Computed values

HSEsol gives the (100) surface of HfO2 (space group Pca21) (7.8 Å film) an ionization energy of 8.38 eV. LDA predicts that a cubic ZrOS(001) slab (t_film = 8.5 Å) has an electron affinity of 3.24 eV. PBE gives CoAl (space group R-3m, no. 166) a lattice constant a of 2.711 Å, a lattice constant c of 11.67 Å, a density of 5.763 g/cm³, a mean distance to the nearest neighbour of 2.496 Å and a shortest distance between two atoms of 2.496 Å. In the lab, CoAl (B2, Pm-3m) shows a density of 6.14 g/cm³ (from lattice parameters). r2SCAN gives a TaSi2(001) slab (space group I4/mmm, no. 139) (t_film = 12.2 Å) a work function of 4.19 eV. Experimentally, TaSi2 (P6222) has a work function of 4.71 eV (298 K). PBE+D3(BJ) predicts that a neutral W antisite on the Mo site (WMo) in ordered W0.5Mo0.5S1.5Se0.5 (space group P3m1, no. 156) (24-atom supercell, referenced to the pure elements) has a formation energy of 0.14 eV. MACE-MPA-0 (machine-learned potential) gives W-site Ta (TaW) in WAl4 (space group I4/m, no. 87) (substitution level 1/5) a substitution energy of -0.32 eV. PBEsol predicts that an ordered In0.5Al0.5Sb(11-20) slab (space group R3m, no. 160) (t_film = 11.2 Å) has a mean distance to the nearest neighbour of 2.699 Å, a distance between the film's outermost nuclei of 9.773 Å and a shortest distance between two atoms of 2.655 Å. SevenNet-l3i5 (machine-learned potential) gives AuCu3Sn4 (space group P-3m1, no. 164) a shear modulus (Hill average) of 18.26 GPa, a Young's modulus (Hill average) of 50.60 GPa, an elastic constant C11 of 90.82 GPa, an elastic constant C12 of 69.03 GPa, an elastic constant C13 of 58.47 GPa and an elastic constant C33 of 110.8 GPa. MACE-MPA-0 (machine-learned potential) gives an ordered Mg0.8Cd0.2S(11-20) slab (space group R3m, no. 160) (t_film = 8.1 Å) a surface energy of 0.50 J/m². HSE06@PBE predicts that a vacancy-ordered double perovskite Cs2SnCl6(111) slab (t_film = 18.6 Å) has a calculated band gap of 4.15 eV. Experiment gives bulk Cs2SnCl6 (Fm-3m) an optical gap of 4.89 eV (powder, diffuse reflectance). r2SCAN predicts that ordered In0.5Al0.5P0.25Sb0.75 (space group R3m, no. 160) has a density of states within about 0.4 eV of the Fermi level of 0.045 states/eV per atom. PBEsol gives the (100) surface of Ga3As2Sb (space group Imm2) (8.2 Å film) an ionization energy of 4.81 eV. PBEsol+D3(BJ) gives MgBe3O4 (space group Cm, no. 8) an electron effective mass of 0.46 electron masses. PBEsol gives RuRh3 (space group Pm-3m, no. 221) a transverse speed of sound in a polycrystal of 3.874 km/s and an elastic Debye temperature of 538.2 K. As measured, Rh0.75Ru0.25 (alloy, Fm-3m) has a Debye temperature of 396.9 K (calorimetric, from 1.4 to 4.2 K data, low-temperature specific heat). MACE-MPA-0+D3(BJ) (machine-learned potential) gives SrPbZr2O6 (space group P4mm, no. 99) a formation energy of -3.04 eV per atom. PET-MAD-S 1.6 (machine-learned potential) predicts that VTaNbC3 (space group Imm2, no. 44) (remark: without LO-TO splitting) has a highest zone-center phonon of 630 cm⁻¹. PBE predicts that ordered InP0.2As0.4Sb0.4 (space group R3m, no. 160) has an elastic constant C44 of 20.08 GPa, a Poisson's ratio (Hill average) of 0.336, a Vickers hardness (empirical estimate) of 2.456 GPa, a longitudinal speed of sound in a polycrystal of 3.542 km/s, a transverse speed of sound in a polycrystal of 1.762 km/s and an elastic Debye temperature of 186.1 K. PET-OMat-S (machine-learned potential) gives Se substituting for S in corderoite (Hg3S2Cl2) (space group I213) (1 in 8) a substitution energy of -0.13 eV. PBE gives Se-site Cl (ClSe) in a sheet of ZrSnS2Se2 (8.33% Cl-doped) a height between the outermost atoms of 3.425 Å, a mean distance from the doped site to its 3 nearest neighbours of 2.840 Å and a change in area per atom of 0.859 %. PBE gives ScHfAg2 (space group P4/mmm, no. 123) a density of states within about 0.4 eV of the Fermi level of 1.072 states/eV per atom. PBEsol gives Cu2CdTiS4 (space group I-42m) a lattice constant a of 5.437 Å and a lattice constant c of 10.55 Å. PBE predicts that a HfWTe8(100) slab (space group P422, no. 89) (t_film = 6.6 Å) has a mean distance to the nearest neighbour of 2.848 Å, a distance between the film's outermost nuclei of 4.362 Å and a shortest distance between two atoms of 2.826 Å. PBE predicts that a (110)-cut slab of WO2 (~10 Å thick, outermost O replaced by Se) has a work function of 4.49 eV. PET-OMAD-S (machine-learned potential) gives a neutral S antisite on the Se site (SSe) in TaWS2Se2 (space group P-6m2, no. 187) (24-atom supercell, referenced to the pure elements) (remark: doubtful: it includes the strain energy of another functional's geometry) a formation energy of -0.55 eV. rSCAN gives a neutral Ga-site vacancy (VGa) in ordered Ga0.25Al0.75N (space group C222, no. 21) (biaxial ε∥ = -2.4% in (110) ({100} in cubic indices), 32 atoms/cell, μi from the pure elements) (remark: doubtful: it includes the strain energy of another functional's geometry) a formation energy of 7.40 eV. MACE-MPA-0 (machine-learned potential) predicts that RuCu4Al10 (space group R-3m, no. 166) has a formation energy of -0.22 eV per atom. PBEsol gives a neutral Te-site vacancy (VTe) (site 1 of 4) in a sheet of Sb4AsTe4Br (20 atoms per supercell) a height between the outermost atoms of 7.542 Å, a mean outward shift of the defect site's first shell of neighbours of -0.242 Å and a largest shift of a host atom of 0.629 Å. PET-OMat-S (machine-learned potential) gives La4Mn3FeSi4 (space group I-42m, no. 121) a bulk modulus of 26 GPa. MACE-MPA-0 (machine-learned potential) gives Fe5Co2Pt2Ni (space group P2/m, no. 10) a formation energy of -0.07 eV per atom. PBEsol gives a (100)-cut slab of NaZnSb (~11 Å thick, outermost Na replaced by In) a density of states within about 0.2 eV of the Fermi level of 0.223 states/eV per atom. PBE+D3(BJ) predicts that a freestanding sheet of AgAlCl4 (space group C2/m, no. 12) (4 layers thick) has a cleavage energy of 0.22 J/m². rSCAN gives GaP a calculated band gap of 1.87 eV. In experiments on it, the band gap is 2.26 eV (approximate).